Sc<sub>3</sub>SbSTe<sub>5</sub> [R3m, no. 160] by vdW-DF → calculated smallest direct gap 0.655 eV
AlYLu2O6 [R-3] by HSE → calculated smallest direct gap 5.660 eV
zircon-type VBiO<sub>4</sub>, +0.75% strain applied along the [001] axis by TASK → calculated smallest direct gap 3.230 eV
AlSbSe [Cm, no. 8] by HSE → calculated smallest direct gap 2.260 eV
TaLuO<sub>4</sub> [I4<sub>1</sub>/amd, no. 141] by DD-PBE0 → calculated smallest direct gap 6.669 eV, median energy of the optical transitions 11.18 eV
Zn2Ga3AlO8 [R-3m], +1.8% shear strain between [1-100] and [0001] by LDA → calculated smallest direct gap 2.904 eV
Cs<sub>4</sub>F<sub>3</sub>Br [Pmmm, no. 47] by PBEsol0 → calculated smallest direct gap 6.418 eV
Sc5AgS8 [F-43m], -1% biaxial strain in the (111) plane by revPBE0 → calculated smallest direct gap 3.150 eV
SnCs<sub>2</sub>F<sub>4</sub>I<sub>2</sub> [I4/mmm, no. 139] by HSE → calculated smallest direct gap 4.138 eV
C<sub>3</sub>H<sub>5</sub>Br<sub>5</sub>NNb [Pna2<sub>1</sub>, no. 33], same cell size and shape as C<sub>3</sub>H<sub>5</sub>Cl<sub>5</sub>NNb by HSE06+D3(BJ) → calculated smallest direct gap 2.678 eV
TiLi<sub>2</sub>N<sub>2</sub> [P-3m1, no. 164] by HISS → calculated smallest direct gap 3.221 eV
C<sub>18</sub>H<sub>8</sub>B<sub>2</sub>N<sub>4</sub>O<sub>4</sub> [P-1, no. 2], P = 3 GPa by HSE06+D3(BJ) → calculated smallest direct gap 1.512 eV
LiNbRuSi [F-43m] by r²SCAN → calculated smallest direct gap 1.584 eV
ordered Cs<sub>0.5</sub>K<sub>0.5</sub>GeSb [P3m1, no. 156], same cell size and shape as CsKGe<sub>2</sub>As<sub>2</sub> by SCAN0 → calculated smallest direct gap 2.182 eV, median energy of the optical transitions 4.719 eV
AuBiTe [C2/c] by HSE12 → calculated smallest direct gap 0.993 eV
VAl<sub>3</sub>O<sub>7</sub> [R3m, no. 160], same cell size and shape as Ga<sub>3</sub>VO<sub>7</sub> by GW (G0W0 from r²SCAN) → calculated smallest direct gap 6.137 eV
Ca<sub>3</sub>GeSe<sub>4</sub> [P4/mmm, no. 123], same cell size and shape as Ca<sub>3</sub>SnSe<sub>4</sub> by HSE → calculated smallest direct gap 1.514 eV
ordered In<sub>0.75</sub>Ga<sub>0.25</sub>S [Cm, no. 8] by HSE06+D3(BJ) → calculated smallest direct gap 1.751 eV
TaPbNO<sub>2</sub> [P4/mmm, no. 123] by HSE06@PBE → calculated smallest direct gap 1.450 eV
SnSeO [P3<sub>1</sub>, no. 144] by mTASK → calculated smallest direct gap 2.623 eV
MgCN2 [P63/mmc] by HSE → calculated smallest direct gap 5.365 eV
ordered SrTa<sub>0.5</sub>Nb<sub>0.5</sub>NO<sub>2</sub> [P4cc, no. 103] by mTASK → calculated smallest direct gap 2.416 eV
Pb<sub>5</sub>Ge<sub>3</sub>O<sub>8</sub> [I4mm, no. 107] by revPBE0 → calculated smallest direct gap 2.416 eV, median energy of the optical transitions 6.449 eV
LuGe<sub>3</sub>O<sub>6</sub>H<sub>3</sub> [R3m, no. 160] by B3LYP → calculated smallest direct gap 3.852 eV
Ge<sub>6</sub>SnTe<sub>8</sub> [R-3, no. 148] by r²SCAN50 (remark: doubtful) → calculated smallest direct gap 2.035 eV
In<sub>3</sub>AgP<sub>2</sub>Te<sub>2</sub> [P-4m2, no. 115] by r²SCAN → calculated smallest direct gap 0.297 eV
NbSrNO<sub>2</sub> [Ima2, no. 46], P = 15 GPa by revM06 → calculated smallest direct gap 4.157 eV [experimental value: NbSrNO2 (perovskite, I4/mcm) at ambient pressure: band gap 1.8 eV (powder, UV-vis diffuse reflectance spectroscopy)]
ordered AlP<sub>0.2</sub>Sb<sub>0.8</sub> [R3m, no. 160], +1.5% (0001) biaxial strain, out-of-plane dimension fixed by HSE12 → calculated smallest direct gap 1.083 eV
ordered W<sub>0.25</sub>Mo<sub>0.75</sub>S<sub>1.5</sub>Se<sub>0.5</sub> [Imm2, no. 44], P = 0.5 GPa by HSE → calculated smallest direct gap 1.500 eV
C<sub>8</sub>H<sub>6</sub>N<sub>2</sub>O<sub>2</sub>Se<sub>4</sub> [P-1, no. 2], same cell size and shape as C<sub>8</sub>H<sub>6</sub>N<sub>2</sub>O<sub>2</sub>S<sub>4</sub> by HSE06+D3(BJ) → calculated smallest direct gap 1.154 eV, hole mass (harmonic mean over directions) 0.412 m_e
MoSTe [P6<sub>3</sub>mc, no. 186] by HSE06@PBE → calculated smallest direct gap 1.822 eV
ZnO by r²SCAN → calculated smallest direct gap 1.222 eV [experimental value: band gap 3.2 eV (wurtzite)]